{"formula": "alpha-AgGaO2", "sg": "R-3m", "case": "Al substituting for Ga, 1 in 13", "xc": "DFT-PBEsol", "theoretical widest DOS gap near the Fermi level E_F [eV]": 0.718, "theoretical E_LUMO − E_HOMO [eV]": 0.718, "lab value": "undoped AgGaO2 (R-3m): optical gap 2.38 eV (optical onset)"}
{"formula": "CdHgZnTe3", "sg": "No. 156", "case": "neutral Zn-on-Hg antisite (site 1 of 2), 36-atom cell", "xc": "DFT-HSE06", "theoretical widest DOS gap near the Fermi level E_F [eV]": 0.957, "theoretical E_LUMO − E_HOMO [eV]": 0.957}
{"formula": "Rb2PdH6", "sg": "No. 225", "case": "Ba at the Rb position, 1 in 8", "xc": "MS-PBEl", "theoretical widest DOS gap near the Fermi level E_F [eV]": 3.798, "theoretical E_LUMO − E_HOMO [eV]": 0.000}
{"formula": "K2NaRhH6", "sg": "No. 164", "xc": "MS-PBEl", "theoretical widest DOS gap near the Fermi level E_F [eV]": 3.529, "theoretical E_LUMO − E_HOMO [eV]": 3.529}
{"formula": "NbCoTe2", "sg": "No. 156", "xc": "DFT-HSE06", "theoretical widest DOS gap near the Fermi level E_F [eV]": 0.849, "theoretical E_LUMO − E_HOMO [eV]": 0.849}
{"formula": "Ba3RhC3N3", "sg": "No. 176", "xc": "DFT-HSE06", "theoretical widest DOS gap near the Fermi level E_F [eV]": 0.985, "theoretical E_LUMO − E_HOMO [eV]": 0.985}
{"formula": "LiVF6", "sg": "C2/m", "case": "O substituting for F (site 2 of 2), 2.78% O", "xc": "AM05", "theoretical widest DOS gap near the Fermi level E_F [eV]": 1.510, "theoretical E_LUMO − E_HOMO [eV]": 0.672}
{"formula": "SiO2", "sg": "P1", "case": "Nb substituting for Si (site 2 of 4), 25% Nb", "xc": "DFT (LDA)", "theoretical widest DOS gap near the Fermi level E_F [eV]": 3.560, "theoretical E_LUMO − E_HOMO [eV]": 0.798, "lab value": "undoped SiO2 (phase not stated): band gap 9.0 eV (indirect)"}
{"formula": "BaP2O4H4", "sg": "No. 68", "case": "neutral Cu interstitial, 44-atom cell", "xc": "DD-RSH-CAM", "theoretical widest DOS gap near the Fermi level E_F [eV]": 4.854, "theoretical E_LUMO − E_HOMO [eV]": 2.918, "total spin moment per cell [Bohr magnetons]": 1, "maximum spin magnetic moment on a single atom [Bohr magnetons]": 0.057}
{"formula": "M-type lutetium tantalate", "case": "Re at the Lu position, 12.5% Re", "xc": "DFT-HSE06", "theoretical widest DOS gap near the Fermi level E_F [eV]": 2.353, "theoretical E_LUMO − E_HOMO [eV]": 1.703, "total spin moment per cell [Bohr magnetons]": 2}
{"formula": "2H-YCuO2", "case": "In at the Cu position, 1 in 8", "xc": "HISS", "theoretical widest DOS gap near the Fermi level E_F [eV]": 2.134, "theoretical E_LUMO − E_HOMO [eV]": 2.134, "lab value": "undoped YCuO2 (phase not stated): optical gap 3.5 eV"}
{"formula": "BaCuN", "sg": "P42/mmc", "xc": "DFT-HSE06", "theoretical widest DOS gap near the Fermi level E_F [eV]": 0.277, "theoretical E_LUMO − E_HOMO [eV]": 0.277}
{"formula": "PtTeCl2", "sg": "No. 11", "case": "Se at the Cl position (1-fold site), 1 in 16", "xc": "DD-RSH-CAM", "theoretical widest DOS gap near the Fermi level E_F [eV]": 0.962, "theoretical E_LUMO − E_HOMO [eV]": 0.575, "total spin moment per cell [Bohr magnetons]": 1, "maximum spin magnetic moment on a single atom [Bohr magnetons]": 0.445}
{"formula": "Zn2Ti3O8", "sg": "No. 12", "xc": "GW (G0W0 from r2SCAN)", "theoretical widest DOS gap near the Fermi level E_F [eV]": 4.160, "theoretical E_LUMO − E_HOMO [eV]": 4.160}
{"formula": "Cu2CdSiS4", "sg": "No. 31", "case": "Rh at the Cu position, 1 in 8", "xc": "DFT-HSE06", "theoretical widest DOS gap near the Fermi level E_F [eV]": 1.848, "theoretical E_LUMO − E_HOMO [eV]": 1.848, "total spin moment per cell [Bohr magnetons]": 2, "maximum spin magnetic moment on a single atom [Bohr magnetons]": 1.326, "lab value": "undoped Cu2CdSiS4 (orthorhombic, Pmn21): band gap 2.45 eV"}
{"formula": "alpha-nickel molybdate", "sg": "No. 12", "case": "N at the O position (site 3 of 5), 3.12% N", "xc": "DFT-r2SCAN", "theoretical widest DOS gap near the Fermi level E_F [eV]": 0.953, "theoretical E_LUMO − E_HOMO [eV]": 0.694, "lab value": "undoped NiMoO4 (C2/m): band gap 2.2 eV"}
{"formula": "Mg2AlBiO6", "sg": "No. 146", "xc": "RS-DDH", "remark": "doubtful", "theoretical widest DOS gap near the Fermi level E_F [eV]": 3.688}
{"formula": "GaAl6P4As3", "sg": "No. 44", "xc": "DD-RSH-CAM", "theoretical widest DOS gap near the Fermi level E_F [eV]": 1.914, "theoretical E_LUMO − E_HOMO [eV]": 1.914}
{"formula": "RbMnCl2Br", "sg": "No. 140", "case": "neutral missing Rb atom, 40-atom cell", "xc": "DD-r2SCANH", "theoretical widest DOS gap near the Fermi level E_F [eV]": 4.702, "total spin moment per cell [Bohr magnetons]": 1, "maximum spin magnetic moment on a single atom [Bohr magnetons]": 4.584}
{"formula": "potassium lanthanum sulfide (KLaS2)", "sg": "No. 166", "case": "Bi at the La position, 1 in 7", "xc": "HISS", "theoretical widest DOS gap near the Fermi level E_F [eV]": 3.701, "theoretical E_LUMO − E_HOMO [eV]": 3.701, "lab value": "KLaS2 (R-3m): optical gap 3.82 eV (at room temperature, from the photoluminescence excitation spectrum, on a lightly Eu-doped single crystal)"}
{"formula": "Rb3OI", "sg": "No. 194", "case": "neutral missing O atom, 30-atom cell", "xc": "DFT-HSE06", "remark": "doubtful", "theoretical widest DOS gap near the Fermi level E_F [eV]": 1.591, "theoretical E_LUMO − E_HOMO [eV]": 0.000, "total spin moment per cell [Bohr magnetons]": 0.001}
{"formula": "Hf2TiSiO8", "sg": "I-4m2", "case": "In substituting for Si, 1 in 4", "xc": "DFT-HSE06", "theoretical widest DOS gap near the Fermi level E_F [eV]": 5.287, "theoretical E_LUMO − E_HOMO [eV]": 0.000, "total spin moment per cell [Bohr magnetons]": 1, "maximum spin magnetic moment on a single atom [Bohr magnetons]": 0.119}
{"formula": "beta-selenium dioxide", "sg": "No. 26", "xc": "EV93", "theoretical widest DOS gap near the Fermi level E_F [eV]": 3.941, "theoretical E_LUMO − E_HOMO [eV]": 3.941}
{"formula": "ScHfTaO6", "sg": "No. 102", "case": "neutral missing Ta atom, 36-atom cell", "xc": "DD-RSH-CAM", "remark": "doubtful", "theoretical widest DOS gap near the Fermi level E_F [eV]": 2.934}